## tetragonal VO₂ (vanadium dioxide) (space group I4/m, No. 87)
r2SCAN+U results
bulk modulus B_0: 170 GPa
experiment: VO2 (monoclinic M1, P21/c): bulk modulus 213 GPa (300 K, high-pressure powder XRD)

## rhombohedral BiTe (bismuth monotelluride) (space group R3m, No. 160)
r2SCAN+rVV10, from the optical spectrum results
free-carrier plasma frequency ω_p: 1.78 eV

## HfZrO4 (space group P2/c)
r2SCAN meta-GGA results
magnetic moment: 0.0 μB per atom

## tetragonal Fe₂Co (space group I4/mmm, No. 139)
r2SCAN, with independent particles results
imaginary refractive index k of the film at 193 nm: 1.54
real part of the film's complex refractive index at 193 nm: 0.92

## tetragonal Ra₂PbTiO₆ (space group P4mm, No. 99)
HSE06 hybrid DFT results
calculated lowest direct bandgap: 2.51 eV

## Ta2Co2InSb (space group P-4m2)
r2SCAN+rVV10 results
elastic shear modulus: 94 GPa
elastic modulus (E): 241 GPa

## Bi3SbS6 (space group R3)
r2SCAN+rVV10 results
V/N: 27 Å³ per atom

## tetragonal AgCu₂VSe₄(112) (space group P4̄2m, No. 111)
r2SCAN meta-GGA results
remark: may be polar
specific surface energy: 0.6 J m⁻²

## monoclinic Be₃V₂O₈ (beryllium orthovanadate) (space group C2, No. 5)
HSEsol results
calculated lowest direct bandgap: 4.70 eV
volumetric mass density: 3.45 g cm⁻³
energy relative to the most stable decomposition products: 107 meV atom⁻¹

## Hf2Ti2N3 (space group C2/m)
r2SCAN meta-GGA results
magnetic moment: 0.0 μB per atom

## orthorhombic VNiAs (space group Pnma, No. 62)
r2SCAN, from the optical spectrum results
free-carrier plasma frequency ω_p: 1.02 eV

## Cs2Cd2InAlTe6 (space group C2/c), temperature: 300
self-consistent phonons (a learned potential corrected by r2SCAN, on DFT's structure as the potential relaxed it when warm) results
onset temperature of phonon stability (SCPH, ML potential corrected to r²SCAN): 0.0 K
anharmonicity measure σ^A at 300 K without zero-point motion (SCPH, r2SCAN-corrected potential): 0.25